Simulation summary

| compound | symmetry | system | functional | result | observed |
|---|---|---|---|---|---|
| SnSb4O12 | Pbcn | - | DFT (r2SCAN) | volume per atom 16.0 A^3/atom | - |
| SrY4Mg5 | P4/mmm | - | DFT (r2SCAN) | ρ 3.20 g/cm^3; decomposition energy ΔEd (compound minus competing phases) 14 meV per atom; cohesive energy 2.78 eV atom⁻¹; Fermi-level density of states 0.86 per eV per atom | - |
| YPd2Ga | Pnma | - | DFT (r2SCAN) | volume per atom 18.2 A^3/atom | - |
| GaTiTaO6 | P4_2nm | - | DFT (r2SCAN) | theoretical Kane energy EP of the lowest direct interband transition 0.00 eV | - |
| Pd5Pt5Cu2 | C2/m | - | DFT (r2SCAN) | ρph(300 K) along the best-conducting direction (r2SCAN) 14.65 μΩ cm | - |
| stannite CuZn2InS4 | I-42m | - | r2SCAN+rVV10 | theoretical Kane energy EP of the lowest direct interband transition 3.46 eV | - |
| alpha-LiAlO2 | R-3m | - | r2SCANh | magnetic moment 0.00 Bohr magnetons per atom | - |
| Bi2TeSe2 | R3m | - | HSE06+D3 | formation energy from the elements -0.38 eV atom⁻¹ | Bi2TeSe2 (R-3m): formation enthalpy = -128 kJ/mol |
| CuMn2O6 | P-31m | (0001)-oriented surface | DFT (r2SCAN) | E_vac − EF 6.75 eV | - |
| ScPt2Si | Cmcm | - | DFT (r2SCAN) | volume per atom 15.9 A^3/atom | - |
| Cs2SiH6 | Fm-3m | - | G₀W₀@r2SCAN | fast impact-ionisation onset E_onset (electrons, G0W0) 8.94 eV; theoretical G0W0 band gap used for the impact ionization rates 4.86 eV; G0W0 onset energy for rapid impact ionization by hot holes 8.2 eV; G0W0 quasiparticle lifetime of electrons 15 eV above the conduction band minimum 1.85 fs | - |
| AgHg2AlTe4 | I-42m | - | r2SCAN, on the structure from HSEsol | electronic contribution to the dielectric constant (r2SCAN) 10.32 | - |
| LuScO3 | P6_3cm | - | r2SCAN, without spin-orbit coupling, over all directions | electron effective mass 0.98 m₀ | - |
| PdGeTe4 | P2/m | - | r2SCAN+rVV10 | volume per atom 25.5 A^3/atom | - |
| Ti2VO4 | Fdd2 | - | r2SCAN+U | largest site-resolved magnetic moment 2.00 μ_B; saturation magnetic polarisation Js 0.16 T; ferromagnetic stabilization energy relative to the lowest competing magnetic order 3 meV per magnetic atom | - |
| Ga4TiO8 | C2/m | - | r2SCANh | magnetic moment 0.00 Bohr magnetons per atom | - |
| Sr2CaTeO6 | P2_1/c | - | r2SCANh | volume per atom 13.8 A^3/atom | volume = 13.91 Å³/atom (diffraction) |
| Sc2Hf2N3 | C2/m | (001)-oriented surface | DFT (r2SCAN) | surface energy per unit area 1.76 J/m2 | - |
| SrCoGa4 | Pmma | - | r2SCAN, from the optical spectrum | plasma frequency ωp of the free electrons 3.74 eV | - |
| ordered Mg0.5Hg0.5Se | Pmn2_1 | - | r2SCAN+rVV10 | shear modulus of elasticity 15 GPa; Young's modulus 40 GPa | - |
| Ta3S4 | P6_3/m | - | DFT (r2SCAN) | rms group velocity of electrons at the Fermi energy 2.46 10⁵ m/s; plasma frequency along the a axis 0.80 eV; plasma energy along the b direction 0.80 eV; c-axis plasma energy ħω_p 3.16 eV | - |
| Mn3Ir5 | Cmmm | - | DFT (r2SCAN) | volume per atom 13.8 A^3/atom | - |
| ordered Hg0.4Cd0.4Zn0.2Se | I-4m2 | - | r2SCAN+rVV10 | bulk elastic modulus 55 GPa | - |
| CuCdAlTe3 | I-42d | temperature: 300 | Boltzmann equation in r2SCAN+rVV10 | average κ_lat (r2SCAN+vdW, 300 K) 4.03 W/(m K); smallest principal value of the lattice thermal conductivity tensor at 300 K from the Boltzmann transport equation with r²SCAN 3.21 W/(m K); κL,max/κL,min at 300 K (r2SCAN, BTE) 1.39; mean phonon Γ/ω at 300 K (r2SCAN BTE) 1.39 %; off-diagonal share of the lattice thermal conductivity at 300 K from r2SCAN Boltzmann transport 4.21 % | - |